Formula, Space group, System, Method, Remark, Result, experiment
ordered Si0.5Ge0.25Sn0.25, R3m, +3% isotropic strain within the (10-10) plane, DFT-LDA, -, electronic density of states near the Fermi level (within about 0.2 eV) 0.083 states/eV per atom, -
hafnium niobium oxide HfNbO4, P-4m2, 5 GPa, DFT (PBEsol), -, electronic density of states near the Fermi level (within about 0.2 eV) 0.645 states/eV per atom, -
chromium platinum telluride CrPtTe4, P2/m, 4 GPa, rev-vdW-DF2, -, electronic density of states near the Fermi level (within about 0.2 eV) 0.360 states/eV per atom; spin polarization near EF 13.08 %; max. atomic spin moment ms 2.751 μ_B, -
vanadium molybdenum carbide VMoC, P3m1, "+1% (11-20) biaxial strain, out-of-plane dimension fixed", rev-vdW-DF2, -, electronic density of states near the Fermi level (within about 0.2 eV) 0.512 states/eV per atom; mean carrier speed at the Fermi energy 4.457 10⁵ m/s; total energy per atom referenced to zero strain 4.448 meV atom⁻¹; average in-plane stress (tensile positive) 5.885 GPa, -
ordered CdS0.5Se0.5, R-3m, -, DFT (PBE), doubtful, electronic density of states near the Fermi level (within about 0.2 eV) 0.104 states/eV per atom, -
D022 TaAl3, -, -, rev-vdW-DF2, -, electronic density of states near the Fermi level (within about 0.2 eV) 0.163 states/eV per atom; mean carrier speed at the Fermi energy 3.560 10⁵ m/s, -
ordered TaSi0.5Ge0.5, Pmmm, -, LAK, -, electronic density of states near the Fermi level (within about 0.2 eV) 0.404 states/eV per atom, -
lithium iron zinc arsenide LiFe2ZnAs2, P4mm, "uniaxially strained by +2% along [001], zero transverse strain", DFT (PBEsol), -, electronic density of states near the Fermi level (within about 0.2 eV) 0.621 states/eV per atom; total energy per atom referenced to zero strain 3.397 meV atom⁻¹; uniaxial stress (tension positive) 3.636 GPa, -
IrPb intermetallic, P6/mmm, -, MS2, -, electronic density of states near the Fermi level (within about 0.2 eV) 0.355 states/eV per atom, -
ScBN2, P-6m2, on the lattice of AlBN2, r2SCAN meta-GGA, -, electronic density of states near the Fermi level (within about 0.2 eV) 0.412 states/eV per atom; mean carrier speed at the Fermi energy 2.533 10⁵ m/s, -
Ru2CoNi intermetallic, P2/m, at the lattice parameters of Fe2CoNi, DFT (PBEsol), -, electronic density of states near the Fermi level (within about 0.2 eV) 1.123 states/eV per atom; mean carrier speed at the Fermi energy 3.845 10⁵ m/s; spin polarization near EF -6.54 %; max. atomic spin moment ms 0.721 μ_B, -
cesium lanthanum aluminum germanide CsLaAl2Ge2, Pmm2, "+2.4% (001) biaxial strain, out-of-plane dimension fixed", DFT (PBE), -, electronic density of states near the Fermi level (within about 0.2 eV) 0.593 states/eV per atom; average in-plane stress (tensile positive) 2.125 GPa, -
niccolite (NiAs), -, 10 GPa, DFT (PBEsol), -, electronic density of states near the Fermi level (within about 0.2 eV) 0.493 states/eV per atom; melting point 1288 K, "NiAs (niccolite, P63/mmc) at ambient pressure: melting point = 962 °C, or 1235 K"
C1 N2 Nb2 Ta1, P-6m2, -, SCAN, -, electronic density of states near the Fermi level (within about 0.2 eV) 0.388 states/eV per atom, -
BaZrAu4Al4 intermetallic, P4mm, -, optB88-vdW, -, electronic density of states near the Fermi level (within about 0.2 eV) 0.516 states/eV per atom, -
C3 Ge5, Pm, -, r2SCAN meta-GGA, -, electronic density of states near the Fermi level (within about 0.2 eV) 0.053 states/eV per atom, -
half-Heusler MgPtSb, F-43m, -, AM05, -, electronic density of states near the Fermi level (within about 0.2 eV) 0.412 states/eV per atom; mean carrier speed at the Fermi energy 8.088 10⁵ m/s, -
Ag3Cu3Sn2 intermetallic, Pm, -, LDA (VWN), -, electronic density of states near the Fermi level (within about 0.2 eV) 0.255 states/eV per atom, -
MnFePd2 intermetallic, P4/mmm, -, r2SCAN meta-GGA, not the ground state, electronic density of states near the Fermi level (within about 0.2 eV) 0.533 states/eV per atom; mean carrier speed at the Fermi energy 4.710 10⁵ m/s; spin polarization near EF -58.23 %; max. atomic spin moment ms 4.154 μ_B, -
lanthanum ruthenium aluminum oxide La2RuAlO6, P4/mmm, -, RPBE, -, electronic density of states near the Fermi level (within about 0.2 eV) 0.282 states/eV per atom, -
RuIrSi4, R-3m, +0.5% biaxial strain in the (0001) plane, DFT (PBE), -, electronic density of states near the Fermi level (within about 0.2 eV) 0.543 states/eV per atom; total energy per atom referenced to zero strain 0.336 meV atom⁻¹; average in-plane stress (tensile positive) 0.572 GPa, -
Li3Al2Bi2 intermetallic, C2/m, -2.4% isotropic strain within the (100) plane, DFT (PBEsol), -, electronic density of states near the Fermi level (within about 0.2 eV) 0.225 states/eV per atom; average in-plane stress (tensile positive) -1.337 GPa, -
fcc Co, -, -, RPBE, -, electronic density of states near the Fermi level (within about 0.2 eV) 1.092 states/eV per atom; mean carrier speed at the Fermi energy 3.970 10⁵ m/s; spin polarization near EF -73.20 %; max. atomic spin moment ms 1.684 μ_B, "Co (cubic close-packed (fcc), nanocrystalline, Fm-3m): ordered moment = 1.8 μB (film, 21.6 nm, for Co, 300 K, SQUID magnetometry)"
Au2 P1 Sb1 Si1, Amm2, -, r2SCAN meta-GGA, -, electronic density of states near the Fermi level (within about 0.2 eV) 0.364 states/eV per atom, -